G0W0@r2SCAN, with spin-orbit coupling where it matters, averaged at 300 K, over all directions run on ScRhO3 [R3c] finished: average hole effective mass (G0W0) = 5.87 mₑ
r2SCAN+rVV10 run on PbGe2Te3 [P3m1] finished: formation enthalpy = -0.16 eV/atom
r2SCAN run on ordered AuCd0.75Zn0.25 [P-3m1] finished: root-mean-square Fermi speed ⟨v_F²⟩^(1/2) = 10.98 10⁵ m/s, unscreened plasma frequency along a = 7.61 eV, plasma frequency along the b axis = 7.61 eV, plasma energy along the c direction = 6.20 eV
r2SCAN run on Hf2CN [P4/mmm] finished: root-mean-square Fermi speed ⟨v_F²⟩^(1/2) = 9.74 10⁵ m/s, unscreened plasma frequency along a = 6.41 eV, plasma frequency along the b axis = 6.41 eV, plasma energy along the c direction = 6.84 eV
r2SCAN run on Pd7Zn8 [Immm], (001) face finished: γ_surf = 1.09 J m-2
r2SCAN run on InGaAlBiSb2 [P3m1] finished: calculated density = 5.71 g/cc, energy above the convex hull of competing phases = 27 meV per atom, cohesive energy = 2.86 eV/atom, total density of states (TDOS) at EF = 0.00 per eV per atom
r2SCAN run on Cu10Mn2S7 [Cc] finished: formation enthalpy = -0.39 eV/atom
r2SCAN, of the electrons alone, at long wavelengths run on Zn(OH)2·H2O [P1] finished: refractive index anisotropy (Δn) = 0.025
r2SCAN run on GaAlO2 [R-3m] finished: mean atomic volume = 10.3 Å^3/atom
r2SCAN run on ScRu4Ge4 [I4/mmm] finished: magnetization M = 0.00 μB/atom
r2SCAN run on ScMo2B4P [P-6m2] finished: formation enthalpy = -0.68 eV/atom
r2SCANh run on YSb3Se6 [P21/c] finished: theoretical energy gap = 2.10 eV
r2SCAN+rVV10 run on GaGeAs [Pmn21] finished: bulk modulus = 73 GPa
r2SCAN+rVV10 run on ordered Mg0.375Cd0.625Sb [P1], (001) face finished: γ_surf = 0.52 J m-2
r2SCAN run on FeNi2 [Pnma] finished: magnetization M = 1.50 μB/atom [measured: FeNi2 (alloy, Fm-3m): saturation moment per atom 1.444 μB (2 K, SQUID)]
PBEsol run on Rh7Ag2In8 [I4/mmm] finished: magnetization M = 0.00 μB/atom